## tetragonal W7Ge (I4/mmm)
PBEsol results
theoretical density: 18.24 g/cm³
mean nearest-neighbor separation: 2.705 angstrom
lattice parameter along the a axis: 4.445 angstrom
unit-cell parameter c: 12.53 angstrom
mean radius of the first coordination shell around the tungsten site: 2.844 angstrom

## Zr5Au3 (P4/mmm)
PBEsol results
theoretical density: 10.78 g/cm³
mean nearest-neighbor separation: 2.929 angstrom
lattice parameter along the a axis: 3.271 angstrom
unit-cell parameter c: 15.06 angstrom
mean distance between the zirconium site and the 12 closest atoms: 3.095 angstrom

## orthorhombic Co2PtCu4 (Imm2)
BEEF-vdW results
computed band gap: 0.00 eV

## rhombohedral Rb2GeSe2O8 (R-3m)
PBEsol results
min. optical phonon freq. at Γ (imag. as negative): -57.08 cm^-1
direction-averaged optical dielectric constant: 3.560
isotropically averaged refractive index n(λ → ∞): 1.887
birefringence (n_e − n_o): -0.155

## beta-CsPbBr3, uniaxial [100] strain of -3%, laterally clamped
HSE06 results
computed smallest valence-to-conduction band gap at the same k-point: 2.422 eV
elastic strain energy: 3.057 meV atom⁻¹
axial stress under uniaxial loading (tensile positive): -0.764 GPa

## triclinic C22H24S4 (P-1)
TASK results
hole conductivity effective mass (directional harmonic mean): 2.261 m_e

## CuPbS3 (P21/m)
r²SCAN+rVV10 results
remark: doubtful: the cell's symmetry or starting geometry may have kept it from a lower structure
ΔE_f: -0.20 eV/atom

## rhombohedral CaInAsS (R3m)
PBEsol results
bulk modulus: 46 GPa

## tetragonal Mg2AuInS4 (I-42m), biaxially strained by +3% in the (001) plane, cell otherwise fixed
r²SCAN results
remark: doubtful
hole conductivity effective mass (directional harmonic mean): 0.571 m_e

## rhombohedral ZnSe (R3m)
PBEsol results
Debye temperature from elastic wave velocities: 272.1 K
measured: ZnSe (F-43m): Debye temperature 271 K (calorimetric, low-temperature heat capacity)

## trigonal Ag2Cu7 (P-31m)
HSE06 results
ΔE_f: 0.07 eV/atom

## VClBr3 (Pmn21), at 2 GPa
r²SCAN+D3(BJ) results
d_max from Cl to its first coordination shell: 2.132 angstrom
relative volume change: -13.37 %

## orthorhombic Al4ZrTiO10 (Amm2)
SevenNet-l3i5 (machine-learned potential) results
average volume per atom: 11.0 Å3/atom

## SrTeWO6 (P3), on the lattice of BaTeWO6
PBEsol results
bulk modulus: 47 GPa

## cubic SrScO3 (Pm-3m)
BEEF-vdW results
computed band gap: 0.00 eV

## monoclinic Hg2Al3GaTe8 (C2)
PBEsol results
remark: doubtful
electron effective mass m*: 0.13 m_e

## hexagonal VZnGa (P6_3/mmc)
r²SCAN results
density of states within about 0.2 eV of the Fermi energy: 0.564 states/eV per atom
spin polarization near the Fermi level: 6.13 %
maximum site-projected spin moment: 1.651 Bohr magnetons

## orthorhombic Cu2Au3Ge (Cmmm), using the Cu2Au3Sn cell parameters
PBEsol results
computed band gap: 0.00 eV

## trigonal K3BiAs6Se12 (P-3)
HSE06 results
electron effective mass m*: 0.35 m_e

## trigonal CV2 (P-3m1), -2% equibiaxial strain in (11-20)
r²SCAN results
computed band gap: 0.00 eV
measured: unstrained VC0.5 (alloy, orthorhombic, Pbcn): band gap 0 eV (a metal, no gap)

## hexagonal BaPdS3 (P6_3/mmc)
PBEsol results
min. optical phonon freq. at Γ (imag. as negative): 12.40 cm^-1

## orthorhombic Pd6AuCu2Sn3 (Pmmm), biaxially strained by -2.25% in the (010) plane, cell otherwise fixed
HSE06 results
density of states within about 0.4 eV of the Fermi energy: 0.351 states/eV per atom
elastic strain energy: 17.34 meV atom⁻¹
average in-plane normal stress (+ tensile, − compressive): -8.200 GPa

## tetragonal In2GaBAs4 (I-42m)
r²SCAN results
theoretical density: 5.559 g/cm³
mean nearest-neighbor separation: 2.301 angstrom
lattice parameter along the a axis: 5.628 angstrom
unit-cell parameter c: 11.50 angstrom
mean distance between the boron site and the 4 closest atoms: 2.133 angstrom

## AuAg4Zn4 (I4/mmm)
MACE-MPA-0 (machine-learned potential) results
remark: doubtful: it relaxed to a cell whose proportions differ from the given one's by over 8%
Voigt–Reuss–Hill shear modulus: 18.19 GPa
VRH-averaged elastic modulus E: 51.03 GPa
C11: 99.47 GPa
C12: 82.25 GPa
C13: 85.27 GPa
C33: 86.95 GPa